compound  space group  experiment  functional  remark  result
CuScSnSe3  C2/m  -  r²SCAN  -  electrons per atom (filled shells, Se 4p) 4.7; band centre from the valence band top (filled shells, Se 4p) -3.55 eV
open-framework elemental silicon (Si24)  -  band gap 1.29 eV (powder, optical absorption edge)  r2SCAN + spin-orbit coupling  -  r2SCAN gap with the coupling 1.15 eV
Er2FeC4  Ibam  -  r²SCAN  4f moments left out  log moment slope with log volume 3.29; hydrostatic bulk modulus 158 GPa
Eu5Sn3H  I4/mcm  -  r²SCAN  -  formation energy -0.78 eV per atom
Y3Co4Al12  P63/mmc  -  r²SCAN  -  volume 15.6 Å³ per atom
Sc3Ru2PdGa3  P-62m  -  r²SCAN  -  unscreened plasma energy of free electrons 3.71 eV; least unscreened plasma energy over polarisations 3.11 eV; lowest plasmon 12.83 eV; sunlight absorbed by an opaque piece 40 %; daylight through a 10 nm film 26 %; width of hyperbolic range 0.00 eV
strontium ferrate(IV)  P21/m  SrFeO3 (Pm-3m): saturation moment per atom 0.7 μB (in a saturating field, 4 K, pulsed-field magnetization along [111])  r2SCAN+U  -  net magnetic moment 0.00 μB per atom
Y(OH)2I  P21/m  -  r2SCAN+rVV10  -  bulk modulus 40 GPa
La2MnRhSi4  Amm2  -  r²SCAN  -  plasma frequency 1.91 eV; rms Fermi velocity 2.53 ×10⁵ m/s; resistivity times mean free path 36.4 ×10⁻¹⁶ Ω m²; lowest plasma frequency 1.86 eV; highest plasma frequency 1.94 eV; resistivity times mean free path along best axis 33.9 ×10⁻¹⁶ Ω m²
BaSrSb  F-43m  -  r2SCAN+rVV10  -  states at Fermi level with spin-orbit coupling 0.52 per eV per atom
FePd2Pt8  C2/m  -  r²SCAN  -  resistivity times mean free path along worst axis 11.4 ×10⁻¹⁶ Ω m²; spin polarisation of current 17 %
Cs3PtH5  P4/mbm  -  r²SCAN  -  bulk over shear modulus 2.74; longitudinal sound speed 2.11 km/s; transverse sound speed 1.04 km/s; mean sound speed 1.17 km/s; Debye temperature 123 K; minimum lattice thermal conductivity 0.29 W/(m K)
Ag4BrF3  Cmmm  -  r²SCAN  -  field gradient Vzz (Br) -6.64 ×10²¹ V/m²; field gradient's asymmetry (Br) 0.26; quadrupole coupling size (Br) 49.6 MHz; highest NQR line (Br) 25.1 MHz
Ti4CoBi2  I4/mcm  -  r²SCAN  -  bulk modulus 87 GPa
ScTe5  Cmcm  -  r2SCAN+rVV10  -  width of hyperbolic range 1.14 eV; mean interband ε2 from 800 to 2500 nm 21
aluminium orthoborate  Pnma  -  r²SCAN  -  quadrupole coupling size (B) 3.05 MHz; highest NQR line (B) 1.53 MHz
alpha-zirconium diantimonide  -  -  r²SCAN  -  resistivity times mean free path along worst axis 134 ×10⁻¹⁶ Ω m²
PtSnSe  Pca21  -  r²SCAN  -  field gradient Vzz (Sn) 20.6 ×10²¹ V/m²; field gradient's asymmetry (Sn) 0.04; field gradient Vzz (Se) -4.35 ×10²¹ V/m²; field gradient's asymmetry (Se) 0.36
BaCoTaO5  C2/c  -  r2SCAN+U  -  Neel temperature 40 K; mean field temperature 65 K; Curie Weiss temperature -73 K; magnon bandwidth 8.5 meV; fastest magnon speed 4.1 km/s; slowest magnon speed 2.0 km/s
MgZrIrPd  F-43m  -  r²SCAN  -  plasma frequency 5.68 eV; rms Fermi velocity 6.43 ×10⁵ m/s; resistivity times mean free path 10.1 ×10⁻¹⁶ Ω m²
Sc2Pd2Al  C2/c  -  r²SCAN  -  quadrupole coupling size (Pd) 210 MHz; highest NQR line (Pd) 60.8 MHz; field gradient Vzz (Al) -1.73 ×10²¹ V/m²; field gradient's asymmetry (Al) 0.34; quadrupole coupling size (Al) 6.12 MHz; highest NQR line (Al) 1.80 MHz
HfIrPdZn  I-4m2  -  r²SCAN  -  unscreened plasma energy of free electrons 5.10 eV; least unscreened plasma energy over polarisations 2.68 eV; lowest plasmon 14.56 eV; sunlight absorbed by an opaque piece 41 %; daylight through a 10 nm film 26 %; width of hyperbolic range 0.00 eV
AcNpN2I  P21/m  -  r2SCAN+rVV10  -  mean electron effective mass 11.00 electron masses
La4AuAl12  Im-3m  -  r²SCAN  -  nearest neighbours (Au–Al) 2.73 Å; nearest neighbours (Al–Al) 2.85 Å; nearest neighbours (La–Al) 3.17 Å
Pd6AuSn  P4/mmm  -  r²SCAN  -  colour CIELAB (L*) 81; colour CIELAB (a*) 0.00; colour CIELAB (b*) 4; colour CIELAB (C*) 4
Li4Ge3SiO10  P1  -  r²SCAN  -  formation energy -2.21 eV per atom
Ti4Rh5In  P4/mmm  -  r²SCAN  -  states at the Fermi level per eV per atom of its element (Ti 3d) 1.46; states at the Fermi level per eV per atom of its element (Rh 4d) 0.59; states at the Fermi level per eV per atom of its element (In 5s) 0.038; states at the Fermi level per eV per atom of its element (In 5p) 0.18
BaSrNiZn  R3m  -  r2SCAN+rVV10  -  field gradient Vzz (Ba) -7.44 ×10²¹ V/m²; field gradient's asymmetry (Ba) 0.00; quadrupole coupling size (Ba) 42.4 MHz; highest NQR line (Ba) 21.2 MHz; field gradient Vzz (Sr) -0.80 ×10²¹ V/m²; field gradient's asymmetry (Sr) 0.00
Y5Ir2O12  C2/m  -  r²SCAN  -  hole mass (along b) 2.7 m_e; hole mass (at 6° from a) 13 m_e; hole mass (at 6° from the normal to the ab plane) 17 m_e
ordered ZnTe0.5Se0.5  P3m1  -  r2SCAN+rVV10  -  electron density of states mass 0.14 m_e; effective density of conduction states at 300 K 1.3e+18 per cm³; distance to the next conduction band 1.67 eV; hole mass 0.66 m_e; hole density of states mass 1.2 m_e; effective density of valence states at 300 K 3.4e+19 per cm³
Y3Cu4Zn2  Amm2  -  r²SCAN  -  plasma frequency 4.10 eV; rms Fermi velocity 4.19 ×10⁵ m/s; resistivity times mean free path 13.3 ×10⁻¹⁶ Ω m²; lowest plasma frequency 3.03 eV; highest plasma frequency 5.54 eV; resistivity times mean free path along best axis 7.52 ×10⁻¹⁶ Ω m²
CaMg2NpO6  R3  -  r²SCAN  -  site moments (Np) 1.03 μB